DFT results

AgCuYCa (F-43m, #216) by MACE-MPA-0 (machine-learned potential) => mean atomic volume 23.3 A^3/atom
MgBaC2O6 (R-3, #148) by hybrid DFT (HSE06) => bulk modulus B0 77 GPa [measured: MgBaC2O6 (R-3c): bulk modulus 66.2 GPa (single crystal, single-crystal X-ray diffraction in a diamond-anvil cell)]
BeLiVO4 (I-4) by DFT (r2SCAN) => formation energy per atom -2.65 eV per atom
TeSe3O8 (C2, #5) by DFT (PBEsol) => ε(0) 46.3
In4NAs2Sb (I-4, #82) by DFT (r2SCAN) => lowest zone-centre optic mode frequency (negative when imaginary) 52.84 cm⁻¹
PtZrHfS6 (Cm, #8), in the HfZrPtSe6 lattice by GW (G₀W₀@HSE06) => calculated lowest direct bandgap 2.496 eV
AgAuIn2 (Fm-3m, #225), in the Mg2AuAg lattice by LDA+SOC => mean density of states in a window of roughly ±0.2 eV centred on EF 0.435 states/eV per atom
Al4CuCoTi4 (Amm2, #38) by DFT (PBEsol) => bulk modulus B0 132 GPa
MgCd3S3Se (P3m1), +2.4% biaxial strain in the (0001) plane by hybrid DFT (HSE06) => calculated band gap 2.10 eV
Ge2Pb7C (R3m, #160) by DFT (PBEsol) => formation energy per atom 0.66 eV per atom
GeV2C2Sn (P3m1, #156) by hybrid DFT (HSE06) => mean atomic volume 16.1 A^3/atom
AsP3 (P-3m1) by r2SCAN+D3(BJ) => density 3.137 g/cm3, ⟨dNN⟩ 2.273 Å, length of lattice vector a 6.692 Å, c lattice constant 4.582 Å, average nearest-neighbor distance around P (CN = 3) 2.284 Å, average nearest-neighbor distance around As (CN = 3) 2.375 Å
Zr4BN3 (Pm-3m) by PET-OMAD-S (machine-learned potential) => shear modulus (VRH average) 142.0 GPa, VRH-averaged elastic modulus E 349.3 GPa, second-order elastic constant C11 458.4 GPa, second-order elastic constant C12 94.42 GPa, second-order elastic constant C44 120.2 GPa, Poisson's ratio νH in the Hill approximation 0.230
ZnRa2SeO6 (Fm-3m, #225), in the Ra2ZnTeO6 lattice by DFT (PBEsol) (remark: without LO-TO splitting) => highest phonon wavenumber at q = 0 (without LO–TO splitting) 530 cm⁻¹
KSeAsS (Cc, #9) by SG4 => formation energy per atom -0.57 eV per atom
Li4AgNI2 (Immm) by DFT (PBEsol) => bulk modulus B0 29 GPa
BeRbK3P2 (R3m, #160) by PET-OMat-S (machine-learned potential) => shear modulus (VRH average) 8.48 GPa, VRH-averaged elastic modulus E 21.71 GPa, largest normal-mode wavenumber at the simulation cell's Brillouin-zone center 842.0 cm⁻¹, mixing energy relative to Rb4BeP2 and K4BeP2 in the R-3m structure 5.470 meV per atom, Poisson's ratio νH in the Hill approximation 0.281, isotropic aggregate VP 3.801 km/s
SnGeN2 (P63/mmc, #194) by DFT (PBEsol) => lowest zone-centre optic mode frequency (negative when imaginary) -83.41 cm⁻¹
Ga2CuAgO4 (P-6m2, #187), ε_biax = -1.2% in the (0001) plane by DFT (PBEsol) => mean atomic volume 11.2 A^3/atom
CdRb2F2I2 (I4/mmm, #139) by SOGGA => calculated lowest direct bandgap 2.572 eV
MoN (P63/mmc), +2.4% biaxial strain in the (10-10) plane, other dimensions held by DFT (r2SCAN) => mean density of states in a window of roughly ±0.2 eV centred on EF 0.381 states/eV per atom, E_strained − E_unstrained 31.20 meV per atom, avg. in-plane stress (+ = tension) 19.64 GPa
Ni2CaP2 (I4/mmm, #139) by DFT (r2SCAN) (remark: without LO-TO splitting) => highest phonon wavenumber at q = 0 (without LO–TO splitting) 356 cm⁻¹
rhombohedral Bi2Te3, external pressure of 1.5 GPa by r2SCAN+D3(BJ) (remark: without LO-TO splitting) => highest phonon wavenumber at q = 0 (without LO–TO splitting) 149 cm⁻¹ [measured: Bi2Te3 (tetradymite, R-3m) at ambient pressure: highest zone-centre phonon 134 cm⁻¹ (Raman spectroscopy)]
L21 AlCo2Ti, +2% [110] uniaxial strain by DFT (PBEsol) => lowest zone-centre optic mode frequency (negative when imaginary) 212.0 cm⁻¹
GaMg2Si (Amm2, #38), -1.5% [100] uniaxial strain by SevenNet-l3i5 (machine-learned potential) => E_strained − E_unstrained 0.750 meV per atom, uniaxial stress (+ tensile, − compressive) -0.814 GPa
ZnMg5O6 (P-3m1, #164), +2.25% biaxial strain parallel to (0001), zero out-of-plane strain by rigid-ion Morse (force field) => E_strained − E_unstrained 11.62 meV per atom, avg. in-plane stress (+ = tension) 8.299 GPa
GaInAg2O4 (P-6m2, #187) by DFT (r2SCAN) (remark: without LO-TO splitting) => highest phonon wavenumber at q = 0 (without LO–TO splitting) 670 cm⁻¹
Mg3N2 (P63/mmc, #194), ε_biax = -2.25% in the (0001) plane by HSE12 => mean atomic volume 12.0 A^3/atom
Zr3N2O3 (Cmcm) by DFT (r2SCAN) => calculated band gap 3.25 eV
Al5P2As2Sb (R3m), at 6 GPa by DFT (PBEsol) => lowest zone-centre optic mode frequency (negative when imaginary) 38.01 cm⁻¹
Cd3Nb (Pm-3m, #221) by WC => mean density of states in a window of roughly ±0.2 eV centred on EF 0.441 states/eV per atom, avg. Fermi velocity vF 4.635 10⁵ m/s
Mo2CrLi3O6 (C2/m, #12) by DFT (PBEsol) (remark: not the ground state; doubtful) => S-wave velocity of the polycrystalline material 3.967 km/s, Debye temperature ΘD from the average sound velocity 636.3 K